[revPBE+D3] AlB2-type scandium diboride: unit-cell edge length a = 3.102 Å, c-axis length = 3.469 Å [expt.: a = 3.148 Å (AlB2 type, X-ray powder diffraction)]
[r²SCAN+D4] CdTe (cadmium telluride): unit-cell edge length a = 6.532 Å [expt.: a = 6.46 Å (diamond-like)]
[HSE06+D3] CuSO4·5H2O in P-1: unit-cell edge length a = 5.935 Å, cell length b = 6.005 Å, c-axis length = 10.710 Å, angle between the b and c axes = 77.37 degrees, interaxial angle β = 82.54 degrees, γ = 72.74 degrees [expt.: a = 5.968, b = 6.096, c = 10.637 Å (single crystal, 100 K, single-crystal X-ray diffraction, on the paper's own axes)]
[AM05] CoP3 (cobalt triphosphide) in Im-3: unit-cell edge length a = 7.627 Å [expt.: a = 7.707 Å (skutterudite, 298 K)]
[optB86b-vdW] Co3Sn2S2 in R-3m: unit-cell edge length a = 5.345 Å, c-axis length = 13.068 Å [expt.: a = 5.369, c = 13.179 Å (shandite, hexagonal setting, powder XRD)]
[r²SCAN+rVV10] EuIr2Si2 in I4/mmm: unit-cell edge length a = 4.089 Å, c-axis length = 10.108 Å [expt.: a = 4.084, c = 10.111 Å (300 K, synchrotron powder diffraction)]
[vdW-DF3-opt2] Th3P4-type La3S4: unit-cell edge length a = 8.673 Å [expt.: a = 8.748 Å (Th3P4 type)]
[MS2] YbVO4 (ytterbium orthovanadate) in I41/amd: unit-cell edge length a = 7.050 Å, c-axis length = 6.214 Å [expt.: a = 7.043, c = 6.248 Å (zircon)]
[MS2] L12 ScRh3: unit-cell edge length a = 3.885 Å [expt.: a = 3.898 Å (ordered Cu3Au type)]
[HSEsol] zircon-type ytterbium phosphate: unit-cell edge length a = 6.790 Å, c-axis length = 5.925 Å [expt.: a = 6.809, c = 5.964 Å (xenotime)]
[LAK] monoclinic WO2 in P21/c: unit-cell edge length a = 5.601 Å, cell length b = 4.944 Å, c-axis length = 5.719 Å, interaxial angle β = 120.49 degrees [expt.: a = 4.86, c = 2.77 Å (distorted rutile, rutile-type subcell of distorted structure, on the paper's own axes)]
[BLYP] CsDyCdSe3 in Cmcm: unit-cell edge length a = 4.395 Å, cell length b = 16.836 Å, c-axis length = 11.477 Å [expt.: a = 4.242, b = 15.827, c = 11.083 Å (153 K, diffraction, on the paper's own axes)]